Simulation summary

Mn3Fe2Pt in P3m1, No. 156 by optB88-vdW (remark: not the ground state) → density of states within about 0.2 eV of the Fermi level 1.495 states/eV per atom, spin polarisation near the Fermi level -4.50 %, largest spin moment on one atom 3.209 μB
ordered Hg0.5Cd0.5S0.25Te0.75 in Pmmm, No. 47 by optB88-vdW → density of states within about 0.2 eV of the Fermi level 0.385 states/eV per atom
Co2NiAl in P4/mmm by HSEsol → density of states within about 0.2 eV of the Fermi level 0.255 states/eV per atom, spin polarisation near the Fermi level 0.82 %, largest spin moment on one atom 1.920 μB
SrCuSn in P6_3/mmc, No. 194 by vdW-DF-C09 (remark: doubtful: it relaxed to a cell whose proportions differ from the given one's by over 8%) → density of states within about 0.2 eV of the Fermi level 0.874 states/eV per atom, shear modulus (Hill average) 24.00 GPa, Young's modulus (Hill average) 61.36 GPa, elastic constant C11 104.0 GPa, elastic constant C12 38.97 GPa, elastic constant C13 39.04 GPa
Ag5Ge in Amm2, No. 38, using the Ag5Si cell parameters by vdW-DF → density of states within about 0.2 eV of the Fermi level 0.306 states/eV per atom
Ti2FeIr2CuGa2 in P-4m2, No. 115, (001) biaxial strain, ε∥ = -1.5%, ε⊥ = 0 by BEEF-vdW → density of states within about 0.2 eV of the Fermi level 0.474 states/eV per atom, spin polarisation near the Fermi level 20.72 %, largest spin moment on one atom 1.403 μB
UIrAl in P-62m, No. 189 by r²SCAN → density of states within about 0.2 eV of the Fermi level 0.809 states/eV per atom, spin polarisation near the Fermi level 30.67 %, largest spin moment on one atom 1.986 μB [experimental value: ordered moment 0.93 μB (for U, give or take 0.1, at a low temperature, by neutron diffraction, on a single crystal)]
Pt2Al in P63/mmc by r2SCAN+SOC → density of states within about 0.2 eV of the Fermi level 0.310 states/eV per atom
CoAg2AuIn2 in P-4m2, No. 115, using the CoPd2AuIn2 cell parameters by GGA-PBEsol → density of states within about 0.2 eV of the Fermi level 0.428 states/eV per atom
RuCoNiSi6 in Imm2, No. 44, at p = 6 GPa by GGA-PBEsol → density of states within about 0.2 eV of the Fermi level 0.321 states/eV per atom
Nb2Ru3Mo4 in P-3m1, No. 164 by HSE → density of states within about 0.2 eV of the Fermi level 0.661 states/eV per atom
Ni3AgCuGa3 in Pmm2, No. 25, at p = 4 GPa by GGA-PBEsol → density of states within about 0.2 eV of the Fermi level 0.475 states/eV per atom